{"formula": "rock-salt zinc oxide", "xc": "BLYP", "volume [A^3/atom]": 10.5, "experiment": "ZnO (P63mc): volume 11.90 Å³/atom (293 K, diffraction)"}
{"formula": "PbSiBi2", "sg": "P3m1, no. 156", "xc": "DFT (PBEsol)", "volume [A^3/atom]": 33.1}
{"formula": "NbVHf2N4", "sg": "P-6m2, no. 187", "xc": "r2SCAN meta-GGA", "volume [A^3/atom]": 10.6}
{"formula": "Ta3ZrC4", "sg": "C2/m, no. 12", "case": "(001) plane strained biaxially by +1%", "xc": "DFT (PBEsol)", "volume [A^3/atom]": 11.5}
{"formula": "YAgCs2Br6", "sg": "P4/mmm, no. 123", "case": "P4/mmm chemical order, 67% hetero-pairs", "xc": "DFT (PBEsol)", "volume [A^3/atom]": 34.4}
{"formula": "Si5GeP8", "sg": "Pm", "xc": "DFT (PBEsol)", "volume [A^3/atom]": 19.8}
{"formula": "AlB5N6", "sg": "P-62m, no. 189", "case": "at 1 GPa", "xc": "GFN1-xTB (tight binding)", "volume [A^3/atom]": 9.6}
{"formula": "cubic Li3Bi", "sg": "Fm-3m", "xc": "DFT-LDA", "volume [A^3/atom]": 17.6}
{"formula": "hexagonal InGaO3", "sg": "P63/mmc", "xc": "DFT (PBE)", "volume [A^3/atom]": 12.0, "experiment": "volume 11.42 Å³/atom (diffraction)"}
{"formula": "manganese (Mn)", "sg": "Fmmm, no. 69", "case": "at 5 GPa", "xc": "MEAM (force field)", "remark": "doubtful", "volume [A^3/atom]": 12.1, "experiment": "Mn (I-43m) at ambient pressure: volume 12.21 Å³/atom (298 K, diffraction)"}
{"formula": "SnFe3Mn3Ge", "sg": "P-6m2, no. 187", "xc": "CHGNet 0.3.0 (machine-learned potential)", "volume [A^3/atom]": 12.8}
{"formula": "NbZrO4", "sg": "P-4m2", "xc": "PET-OMat-S (machine-learned potential)", "volume [A^3/atom]": 11.3}
{"formula": "Bi3AlSc2", "sg": "P-6m2, no. 187", "xc": "DFT-LDA", "volume [A^3/atom]": 26.1}
{"formula": "ordered W0.5Mo0.5O3", "sg": "P2_1/m, no. 11", "case": "under uniaxial strain of -1.5% in the [001] direction", "xc": "MACE-MPA-0 (machine-learned potential)", "volume [A^3/atom]": 14.5}
{"formula": "Al2GaIn4P7", "sg": "R3m, no. 160", "xc": "GFN1-xTB (tight binding)", "volume [A^3/atom]": 24.2}
{"formula": "FeTmB4", "sg": "Pbam, no. 55", "xc": "DFT (PBE)", "volume [A^3/atom]": 9.2}